DFT results

orthorhombic AgPdIn2Bi2 (No. 22); PET-OMat-S (machine-learned potential); V/N: 24 Å3/atom
PbZn2CdSe2Te2 (Cm); OFR2; V/N: 27 Å3/atom
triclinic Nb2TiSnS8 (No. 2), under uniaxial strain of -1.5% in the [001] direction; rVV10; V/N: 21 Å3/atom
orthorhombic Ba2SiO4 (No. 70); r2SCAN; V/N: 17 Å3/atom; vs experiment: Ba2SiO4 (Pnma): volume 15.84 Å³/atom (diffraction)
trigonal BiSBr (No. 156); r2SCAN+rVV10; V/N: 30 Å3/atom; vs experiment: BiSBr (Pnma): volume 26.00 Å³/atom (diffraction)
KAuSe (Cmcm); PBEsol; V/N: 29 Å3/atom; vs experiment: volume 29.27 Å³/atom (diffraction)
YNbO4 (Cmc21); r2SCAN; V/N: 13 Å3/atom; vs experiment: YNbO4 (C2/c): volume 12.36 Å³/atom (diffraction)
hcp Ag (P63/mmc), +1% biaxial strain in the (11-20) plane; GFN1-xTB (tight binding); V/N: 19 Å3/atom; vs experiment: unstrained Ag (P63/mmc): volume 17.81 Å³/atom (diffraction)
hexagonal Ca2Zn2SiAs (No. 187); SG4; V/N: 21 Å3/atom
triclinic Cd2Hg4Se3S3 (No. 1); r2SCAN+rVV10; V/N: 27 Å3/atom
tetragonal Ti2FeIr2PtAl2 (No. 115); r2SCAN; V/N: 14 Å3/atom
tetragonal SrCuTeF (No. 129); r2SCAN+SOC; V/N: 21 Å3/atom
monoclinic Sr2SiO4 (No. 11); r2SCAN+rVV10; V/N: 15 Å3/atom
rhombohedral LiInGe2O6 (No. 146); r2SCAN; V/N: 10 Å3/atom
tetragonal YNbSi (No. 129); r2SCAN; V/N: 21 Å3/atom
rhombohedral La2CoNiSe6 (No. 148); PBEsol; V/N: 21 Å3/atom
monoclinic Ca2ZnO3 (No. 12); r2SCAN; V/N: 12 Å3/atom
rhombohedral Sc2AuAl3 (No. 166); MACE-MPA-0 (machine-learned potential); V/N: 18 Å3/atom
cubic FeRuRhGe (No. 216); r2SCAN; V/N: 13 Å3/atom
rhombohedral ZnSnAsSb (No. 160); r2SCAN; V/N: 28 Å3/atom
tetragonal HfAlC2 (No. 123), under uniaxial strain of -1.2% in the [001] direction; PBEsol; V/N: 11 Å3/atom
Sc2AsO (R-3m); r2SCAN; V/N: 15 Å3/atom
rhombohedral ordered Hg0.2Zn0.8Te (No. 160); r2SCAN; V/N: 30 Å3/atom
monoclinic Ba2CuAgCd2S5 (No. 8), +0.75% isotropic strain within the (001) plane; PBEsol; V/N: 23 Å3/atom
monoclinic NiWSe4 (No. 13); HSE06; V/N: 19 Å3/atom
rhombohedral SnTe2 (No. 166); r2SCAN+rVV10; V/N: 32 Å3/atom
orthorhombic NbTiSi2 (No. 38); HSE06; V/N: 15 Å3/atom
In2Ga2AsSbP2 (Pm); PBEsol; V/N: 25 Å3/atom
CsKNaLiTe2 (Pmm2); r2SCAN+D3(BJ); V/N: 35 Å3/atom
tetragonal CaCuRuGe2 (No. 119); GAM; V/N: 18 Å3/atom
orthorhombic Pd2Ag2Ga (No. 69); PET-OMAD-S (machine-learned potential); V/N: 15 Å3/atom
SrPtGe3 (I4mm); WC; V/N: 20 Å3/atom